DFT results

vdW-DF2 predicts that YSc2AlC (P4/mmm) has a volume of 21 Å³ per atom.

MACE-MPA-0 (machine-learned potential) gives Fe₃As₂O₈ (P1̄, triclinic) a volume of 13 Å³ per atom.

r2SCAN meta-GGA predicts that AgAuIn4 (Pmma) has a volume of 23 Å³ per atom.

HSE06 hybrid DFT predicts that cubic Ba₂BiTaO₆ (Fm3̄m, cubic) (at 10 GPa) has a volume of 15 Å³ per atom.

HSE06 hybrid DFT predicts that Fe₆TlGe (P4/mmm, tetragonal) (remark: doubtful: it relaxed to a cell whose proportions differ from the given one's by over 8%) has a volume of 14 Å³ per atom.

DFT (PBEsol) predicts that Rb₃RhO₄ (I4/mmm, tetragonal) (-3% strain applied along the [100] axis) has a volume of 19 Å³ per atom.

HSE06 hybrid DFT predicts that Ag₂Au₆BiSb (C2, monoclinic) has a volume of 19 Å³ per atom.

rev-vdW-DF2 predicts that Nb (Im3̄m, cubic) has a volume of 18 Å³ per atom. Measurements on Nb (Im-3m) find a volume of 18.56 Å³/atom (diffraction).